| crystal | space group | functional | result | experiment |
|---|---|---|---|---|
| rhombohedral PbGeTe₂ | R3m, no. 160 | r2SCAN | B0 33 GPa | - |
| orthorhombic HfPtGe | Pnma, no. 62 | r2SCAN | B0 190 GPa | - |
| tetragonal strontium zinc oxide | I-42d, no. 122 | HSE06 | theoretical minimum direct band gap 3.57 eV | SrZnO2 (Pnma): band gap = 3.95 eV (nanostructure, optical absorption edge) |
| monoclinic LiMgAlH₆ | P2₁, no. 4 | r2SCAN | density 1.34 g/cm3; cohesive energy (E_coh) 2.51 eV/atom | - |